Calculated properties

LDA (VWN) run on Ge2ZrTiO6 (Fm-3m, cubic) finished: calculated smallest direct gap = 1.675 eV
SevenNet-l3i5 (machine-learned potential) run on Y3Al2 (P42/mnm), +2.4% uniaxial strain along [001] (remark: doubtful: this method may have relaxed the cell to another structure than the given one) finished: strain energy = -0.603 meV per atom, stress along the uniaxial loading direction (positive for tension) = -0.989 GPa
PBE+D3 run on ordered AlSe0.5S0.5, two-dimensional (2D) nanosheet, ε_biax = -1.5% in plane finished: calculated VBM–CBM gap = 2.10 eV
WC run on LuTaO4 (P-4m2, tetragonal) finished: calculated smallest direct gap = 2.662 eV
PBE run on alpha-quartz SiO2 finished: relative energy vs. the P41212 polymorph = -7.89 meV per atom
PBEsol run on ordered MgSe0.5Te0.5 (R3m, rhombohedral) finished: calculated VBM–CBM gap = 1.67 eV
SCAN run on YLuCl6 (C2), -1% uniaxial strain along [100] finished: calculated smallest direct gap = 5.229 eV
PBEsol run on brannerite-type ZnV2O6, -1.6% (001) biaxial strain finished: volume per atom = 10.9 A^3/atom; vs experiment: unstrained ZnV2O6 (C2): volume 11.07 Å³/atom (diffraction)
PBEsol run on cubic perovskite CsCdF3 (Pm-3m, cubic), +2% (001) biaxial strain, out-of-plane dimension fixed finished: strain energy = 5.170 meV per atom, average in-plane stress (tensile positive) = 2.645 GPa
PET-OMAD-S (machine-learned potential) run on Hf3Zr3C2N2 (Pm, monoclinic), -0.8% (010) biaxial strain finished: strain energy = 2.251 meV per atom, average in-plane stress (tensile positive) = -3.086 GPa
PBEsol run on cubic Laves phase LaAl2 (Fd-3m), at 6 GPa finished: frequency of the lowest Γ-point optical mode (negative values denote imaginary frequencies) = 114.4 1/cm
PBE run on VCoSi (Pnma), -1% biaxial strain in the (100) plane finished: volume per atom = 12.0 A^3/atom; vs experiment: unstrained VCoSi (Pnma): volume 12.23 Å³/atom (293 K, diffraction)